## Al2WO6 (space group P-31m)
PET-OMat-S+D3(BJ) (machine-learned potential) results
remark: without LO-TO splitting
highest optical phonon frequency at Γ: 848 cm-1

## CeLi2Au3 (space group P4/mmm)
DFT (PBEsol) results
remark: without LO-TO splitting
highest optical phonon frequency at Γ: 396 cm-1

## wurtzite HgTe, in the CdTe lattice
DFT (PBEsol) results
remark: without LO-TO splitting
highest optical phonon frequency at Γ: 139 cm-1
expt.: HgTe (zinc blende, F-43m): highest zone-centre phonon = 116 cm⁻¹ (film, 1.5 K, resonant Raman scattering)

## MoCr4Mg (space group F-43m)
DFT (PBEsol) results
remark: without LO-TO splitting
highest optical phonon frequency at Γ: 408 cm-1

## RhPtCuAl6 (space group P4mm)
MACE-MPA-0 (machine-learned potential) results
remark: without LO-TO splitting
highest optical phonon frequency at Γ: 329 cm-1

## CCl3F3Si (space group C2/m)
rVV10 results
remark: without LO-TO splitting
highest optical phonon frequency at Γ: 1129 cm-1

## LuScTe2 (space group P-3m1)
PET-OMat-S (machine-learned potential) results
remark: without LO-TO splitting
highest optical phonon frequency at Γ: 209 cm-1

## CrGaB2O6 (space group R-3)
PET-OMat-S (machine-learned potential) results
remark: without LO-TO splitting
highest optical phonon frequency at Γ: 1213 cm-1

## C5H12S4 (space group I-4)
rVV10 results
remark: without LO-TO splitting
highest optical phonon frequency at Γ: 3025 cm-1

## CrVTiN3 (space group P3m1)
SevenNet-0 (machine-learned potential) results
remark: not the ground state; without LO-TO splitting
highest optical phonon frequency at Γ: 659 cm-1

## Sr4PdAg3 (space group R-3m)
HSE06 hybrid DFT results
remark: without LO-TO splitting
highest optical phonon frequency at Γ: 126 cm-1

## ZrIrCo4 (space group F-43m)
DFT (PBEsol) results
remark: without LO-TO splitting
highest optical phonon frequency at Γ: 358 cm-1